Computed values

NaGeAs (R3m)
functional: PBE0
calculated min. direct gap: 1.843 eV

Pb4SnTe5 (Immm, no. 71)
functional: r²SCAN0+SOC
calculated min. direct gap: 0.605 eV
experiment: Pb0.8Sn0.2Te (alloy, Fm-3m): band gap = 0.21 eV (300 K, p-type, electrolyte contact, near-surface region, capacitance-voltage extrapolation)

Hf2NbAg (P4/mmm, no. 123)
functional: rev-vdW-DF2
calculated bandgap energy: 0.00 eV

CdTe (P42/mnm)
functional: SevenNet-0 (machine-learned potential)
volume: 38.0 Å3/atom
experiment: CdTe (F-43m): volume = 34.01 Å³/atom (diffraction)

VW2MoSi8 (Pmmm, no. 47)
functional: r2SCAN
heat of formation: -0.38 eV atom⁻¹

InGaAl3P5 (Imm2, no. 44), +1% biaxial strain parallel to (001), zero out-of-plane strain
functional: r2SCAN
lowest optical-branch frequency at the BZ center (negative for an imaginary mode): 69.42 cm⁻¹
direction-averaged optical dielectric constant: 8.196
long-wavelength refractive index n∞ averaged over polarisation directions: 2.863

tetragonal AIS, shear strain of +3% between the [100] and [001] directions
functional: B3LYP
remark: without LO-TO splitting
maximum zone-center phonon frequency (no LO-TO splitting): 315 cm⁻¹

HfZr2S3Se3 (P3m1)
functional: HSE06
average electron effective mass: 0.61 mₑ

TlCdFCl2 (P21/m, no. 11)
functional: DD-PBE0
calculated bandgap energy: 5.53 eV

Ti2Se (P63/mmc, no. 194)
functional: PET-OMAD-S (machine-learned potential)
lowest optical-branch frequency at the BZ center (negative for an imaginary mode): 90.94 cm⁻¹

BeCd3Se2Te2 (Pmm2, no. 25)
functional: r²SCAN+rVV10
volume: 28.2 Å3/atom

Nb3WMo6 (Amm2, no. 38)
functional: PET-OMat-S (machine-learned potential)
volume: 16.5 Å3/atom